DFT results

| Crystal | Space group | Method | Shear modulus [GPa] | Young's modulus [GPa] | Poisson ratio | Density [g/cm³] | Hydrostatic bulk modulus [GPa] | Universal anisotropy index | lab value |
|---|---|---|---|---|---|---|---|---|---|
| tetragonal intermetallic Sr2Au4Zn3In | P-4m2 | DFT (r2SCAN) | 14.3 | 40.2 | 0.41 | 9.54 | 71.7 | 1.4 | - |
| orthorhombic intermetallic CaLaPd2 | Amm2 | DFT (r2SCAN) | 23.0 | 61.3 | 0.33 | 6.66 | 61.1 | 0.45 | - |
| monoclinic barium ruthenium oxide (Ba2Ru3O10) | C2/m | DFT (r2SCAN) | 23.0 | 61.6 | 0.34 | 5.74 | 50.4 | 11 | - |
| hexagonal intermetallic SrAuGa | P-6m2 | DFT (r2SCAN) | 22.5 | 59.3 | 0.32 | 7.82 | 48.1 | 0.63 | - |
| monoclinic intermetallic Sr3NiGa3 | C2/m | DFT (r2SCAN) | 15.8 | 41.4 | 0.31 | 4.71 | 35.0 | 1.1 | - |
| monoclinic barium zinc antimonide (Ba2Zn2Sb3) | C2/m | r2SCAN+rVV10 | 25.9 | 64.3 | 0.24 | 5.84 | 41.3 | 0.33 | - |
| tetragonal intermetallic La2CuZn3Ga4 | P-4m2 | DFT (r2SCAN) | 47.2 | 119 | 0.26 | 7.06 | 82.6 | 0.27 | - |
| Ti6AgSn | P-6m2 | DFT (r2SCAN) | 39.7 | 106 | 0.34 | 6.02 | 110 | 0.57 | - |
| triclinic Se2S | P1 | r2SCAN+rVV10 | 8.0 | 20.4 | 0.27 | 3.69 | 12.8 | 3.2 | - |
| BaSO3 | Pm | DFT (r2SCAN) | 17.9 | 48.3 | 0.35 | 4.33 | 50.2 | 5.2 | BaSO3 (P21/m): density = 4.44 g/cm³ |
| rhombohedral intermetallic CaAu2Zn2Ga2 | R-3m | DFT (r2SCAN) | 18.6 | 51.6 | 0.38 | 8.69 | 67.0 | 3.5 | - |
| LaTa4Ge2 | Cmmm | DFT (r2SCAN) | 66.8 | 173 | 0.29 | 12 | 137 | 1.0 | - |
| orthorhombic indium selenide (In3Se2) | Fdd2 | r2SCAN+rVV10 | 14.1 | 37.9 | 0.35 | 6.55 | 40.4 | 2.3 | - |
| orthorhombic CrTeI | Pmmn | r2SCAN+rVV10 | 17.8 | 43.2 | 0.21 | 5.64 | 18.8 | 2.1 | - |
| monoclinic Er2Si2O7 | C2/m | DFT (r2SCAN) | 67.4 | 177 | 0.31 | 5.97 | 154 | 1.3 | Young's modulus = 182 GPa (beta (type C), ceramic, 300 K, nanoindentation), density = 5.81 g/cm³ (type C (monoclinic), powder, X-ray density) |
| hexagonal yttrium bismuth sulfide (Y5Bi3S) | P6_3/mcm | r2SCAN+rVV10 | 43.8 | 109 | 0.25 | 7.76 | 71.6 | 0.08 | - |
| tetragonal CaRu2SiP | I4mm | DFT (r2SCAN) | 83.5 | 206 | 0.23 | 6.13 | 121 | 0.57 | - |
| cubic Sr6Sn2ON | Fm-3m | r2SCAN+rVV10 | 32.8 | 80.6 | 0.23 | 4.79 | 49.3 | 0.21 | - |
| orthorhombic HgCdAsBr | Pmma | r2SCAN+rVV10 | 9.3 | 25.1 | 0.35 | 6.38 | 22.6 | 1.0 | - |
| monoclinic thallium vanadium oxide (TlV3O8) | P2_1/m | DFT (r2SCAN) | 15.0 | 38.8 | 0.30 | 4.92 | 27.7 | 10 | - |
| LaYNi | P21/m | DFT (r2SCAN) | 18.9 | 48.7 | 0.29 | 5.89 | 36.3 | 1.8 | - |
| monoclinic bismuth chromium oxide (BiCrO3) | C2/c | r2SCAN+U | 83.3 | 208 | 0.25 | 8.62 | 138 | 0.12 | density = 8.715 g/cm³ (perovskite, from unit-cell volume) |
| tetragonal C8H24Ge4MnN2S10 | I-4 | r2SCAN+rVV10 | 9.2 | 23.5 | 0.28 | 2.15 | 18.1 | 0.80 | - |
| tetragonal calcium copper zinc germanide (Ca2Cu3ZnGe4) | P-4m2 | DFT (r2SCAN) | 36.3 | 95.1 | 0.31 | 5.92 | 83.0 | 0.10 | - |